First-principles data

Formula  Symmetry  System  Method  Remark  Volume [Å³ per atom]  experiment
Cu2B2S3Se  C2  C2 order with 42% unlike pairs  DFT (r2SCAN)  -  14.7  -
LaOs2Zn2C  P4/mmm  -  r2SCAN+SOC  -  15.9  -
AgSn2InTe4  P2/m  biaxially strained by +1.5% in the (100) plane  PET-OMAD-S (machine-learned potential)  -  28.6  -
ordered Y2AgIn0.5Ga0.5  R-3m  -  MS0  -  24.3  -
La4AsS7  P-4m2  -  DFT (PBEsol)  -  22.0  -
MoTi3NiSi7  Pmm2  -  DFT (r2SCAN)  -  15.2  -
PbSi6CGe6  Cm  -1% biaxial strain in the (001) plane  BEEF-vdW  -  20.8  -
Mg6Si2NF  Fm-3m  biaxially strained by -1.6% in the (111) plane  TPSS  -  15.4  -
Hf7Rh6  R-3m  -  DFT (PBEsol)  -  17.2  -
Mg5S3Te2  Immm  -  DFT (PBEsol)  -  20.7  -
2H delafossite CuAlO2  -  biaxially strained by +1.5% in the (10-10) plane  AM05  -  10.2  unstrained CuAlO2 (P63/mmc): volume = 9.99 Å³/atom (diffraction)
ordered Sn2ZnS1.5Se1.5  C2/m  -  MACE-MPA-0 (machine-learned potential)  -  24.1  -
LiOsBr6  R-3m  pressurized to 1 GPa  DFT (r2SCAN)  -  31.6  -
Hf3IrAu2Al3  P-62m  -  MS0  -  17.5  -
C2MgN2Se2  P21/c  -  r2SCAN+D3(BJ)  -  19.3  -
HfGe2  P6/mmm  -  DFT (r2SCAN)  -  18.5  HfGe2 (Cmcm): volume = 18.03 Å³/atom (diffraction)
Nb4Al  Fmmm  -0.75% uniaxial deformation along [001]  DFT (r2SCAN)  -  17.5  -
MoN  P63/mmc  -1.5% biaxial strain in the (11-20) plane  DFT (r2SCAN)  -  9.8  unstrained MoN (P63mc): volume = 10.01 Å³/atom (diffraction)
ordered MgP0.5Sb1.5  Cmc21  -  DFT (r2SCAN)  -  31.2  -
C4H6O  C2/c  -  rVV10  doubtful: two programs disagree under rVV10  8.3  volume = 9.19 Å³/atom (200 K, diffraction)
Ba5CuZn4  P4/mmm  -  GAM  -  36.9  -
HfRuFeGe  F-43m  -  MACE-MPA-0 (machine-learned potential)  -  14.4  -
Ga2S3  Cm  -  DFT (r2SCAN)  -  24.1  Ga2S3 (Cc): volume = 21.34 Å³/atom (294 K, diffraction)
Sr2WTiO6  C2/m  -1.6% uniaxial deformation along [100]  hybrid DFT (HSE06)  -  12.1  -